With LDA, we obtain for LaIrZn [P-6m2] (+0.8% uniaxial strain along [1-100]) a density of states within about 0.2 eV of the Fermi energy of 0.453 states/eV per atom, an avg. Fermi velocity vF of 4.234 10⁵ m/s, an energy relative to the unstrained structure of 0.067 meV per atom and a tension-positive uniaxial stress of 0.032 GPa.
Calculations on cubic AlCo2Fe [No. 225] (-3.6% [001] uniaxial strain) with GGA-PBEsol yield a density of states within about 0.2 eV of the Fermi energy of 0.300 states/eV per atom, an avg. Fermi velocity vF of 5.576 10⁵ m/s, a degree of spin polarisation around EF of 42.55 %, a largest atomic spin magnetic moment of 2.717 μB, an energy relative to the unstrained structure of 8.618 meV per atom and a tension-positive uniaxial stress of -7.074 GPa. As measured, CoFe0.5Al0.5 (Pm-3m) has an ordered moment of 2.68 μB (film, 10 nm, for Fe, 300 K, XMCD sum rules).
With GGA-PBEsol, we obtain for TiRh2Sn [I4/mmm] a density of states within about 0.2 eV of the Fermi energy of 0.578 states/eV per atom, an avg. Fermi velocity vF of 2.455 10⁵ m/s, a Voigt–Reuss–Hill shear modulus of 79.89 GPa, a Young's modulus (Voigt–Reuss–Hill average) of 212.3 GPa, an elastic modulus C11 of 270.0 GPa and an elastic modulus C12 of 173.7 GPa.
With GGA-PBEsol, we obtain for tetragonal GaNbPd6 [No. 123] (lattice fixed to that of NbNi6Ga) a density of states within about 0.2 eV of the Fermi energy of 0.170 states/eV per atom.
Calculations on BaNiSn3 [I4mm] (+2% biaxial strain in the (001) plane, other dimensions held) with GGA-PBEsol yield a density of states within about 0.2 eV of the Fermi energy of 0.398 states/eV per atom, an energy relative to the unstrained structure of 9.286 meV per atom and an average in-plane stress (tensile positive) of 2.761 GPa.
With r²SCAN, we obtain for orthorhombic Ru3TaTi [No. 63] a density of states within about 0.2 eV of the Fermi energy of 0.407 states/eV per atom.
With GGA-PBEsol, we obtain for hexagonal AsAu2Ba2Sn [No. 187] a density of states within about 0.2 eV of the Fermi energy of 0.548 states/eV per atom, a direction-averaged Drude plasma frequency of 3.006 eV, a basal-plane Drude plasma energy ħω_p of 3.643 eV, a Drude plasma energy ħω_p along the c axis of 0.748 eV, an orientation-averaged ρλ product of 29.14 10⁻¹⁶ Ω m² and a bulk resistivity × MFP, basal plane of 20.98 10⁻¹⁶ Ω m².
With rMS-RPBEl, we obtain for rock-salt GaTe [No. 225] (-1% [111] uniaxial strain) a density of states within about 0.2 eV of the Fermi energy of 0.391 states/eV per atom, an avg. Fermi velocity vF of 11.70 10⁵ m/s, an energy relative to the unstrained structure of 0.110 meV per atom and a tension-positive uniaxial stress of -0.214 GPa.
With AM05, we obtain for orthorhombic Si2V [No. 70] (under biaxial strain of -0.5% in the (100) plane) a density of states within about 0.2 eV of the Fermi energy of 0.499 states/eV per atom, an energy relative to the unstrained structure of 0.914 meV per atom and an average in-plane stress (tensile positive) of -2.360 GPa.
With GGA-PBEsol, we obtain for hexagonal AuBa2P2Pd [No. 187] (at 2 gigapascals) (remark: doubtful: the average over energy may be far from the value at the Fermi level itself, and can even change the other way) a density of states within about 0.2 eV of the Fermi energy of 0.220 states/eV per atom.
With GGA-PBEsol, we obtain for Cu2Rh3Al5 [P4/mmm] a density of states within about 0.2 eV of the Fermi energy of 0.277 states/eV per atom, a Voigt–Reuss–Hill shear modulus of 89.35 GPa, a Young's modulus (Voigt–Reuss–Hill average) of 229.2 GPa, an elastic modulus C11 of 269.5 GPa, an elastic modulus C12 of 131.6 GPa and an elastic modulus C13 of 136.9 GPa.
Calculations on Heusler Co2MnTi with LDA yield a density of states within about 0.2 eV of the Fermi energy of 0.642 states/eV per atom, an avg. Fermi velocity vF of 2.570 10⁵ m/s, a degree of spin polarisation around EF of 1.61 % and a largest atomic spin magnetic moment of 2.786 μB.
Calculations on tetragonal B2LaN2Pt2Y [No. 99] with revTPSS yield a density of states within about 0.2 eV of the Fermi energy of 0.275 states/eV per atom.
Calculations on orthorhombic FePt5 [No. 65] with r²SCAN yield a density of states within about 0.2 eV of the Fermi energy of 0.733 states/eV per atom, a degree of spin polarisation around EF of -14.45 % and a largest atomic spin magnetic moment of 3.569 μB.
With HSEsol+SOC, we obtain for tetragonal Au2InPt [No. 119] a density of states within about 0.2 eV of the Fermi energy of 0.252 states/eV per atom and an avg. Fermi velocity vF of 10.95 10⁵ m/s.
Calculations on Ti2SSe3 [Pm] (-1.5% uniaxial strain along [100]) with r2SCAN+D3(BJ) yield a density of states within about 0.2 eV of the Fermi energy of 0.188 states/eV per atom, an energy relative to the unstrained structure of 0.654 meV per atom and a tension-positive uniaxial stress of -0.615 GPa.
Calculations on trigonal As2CdCu2Sr [No. 164] with optB86b-vdW+U yield a density of states within about 0.2 eV of the Fermi energy of 0.132 states/eV per atom.
Calculations on tetragonal CoGaNiTi [No. 119] (at 4 gigapascals) with LAK yield a density of states within about 0.2 eV of the Fermi energy of 0.426 states/eV per atom and an avg. Fermi velocity vF of 2.251 10⁵ m/s.
With mBEEF, we obtain for hexagonal Cu5Si [No. 189] (-2% [11-20] uniaxial strain) a density of states within about 0.2 eV of the Fermi energy of 0.286 states/eV per atom, an energy relative to the unstrained structure of 0.385 meV per atom and a tension-positive uniaxial stress of -1.293 GPa.
With MS-PBEl, we obtain for trigonal C2Si2V3W [No. 156] a density of states within about 0.2 eV of the Fermi energy of 0.560 states/eV per atom.
Calculations on tetragonal Al3Co4Ge [No. 123] (under biaxial strain of -1% in the (001) plane) with LDA yield a density of states within about 0.2 eV of the Fermi energy of 0.634 states/eV per atom, a degree of spin polarisation around EF of 8.32 % and a largest atomic spin magnetic moment of 0.404 μB.
With HISS, we obtain for alpha-Pt2Si (+5.4% shear, axes [110] and [001]) a density of states within about 0.2 eV of the Fermi energy of 0.194 states/eV per atom, an avg. Fermi velocity vF of 12.90 10⁵ m/s, an energy relative to the unstrained structure of 10.27 meV per atom and a shear stress σs of 4.053 GPa.
With GGA-PBEsol, we obtain for rhombohedral Al5As3N2 [No. 160] (lattice fixed to that of Ga5N2As3) a density of states within about 0.2 eV of the Fermi energy of 0.093 states/eV per atom.
With HSE06, we obtain for orthorhombic Co3Ga2Ge2 [No. 71] a density of states within about 0.2 eV of the Fermi energy of 0.286 states/eV per atom.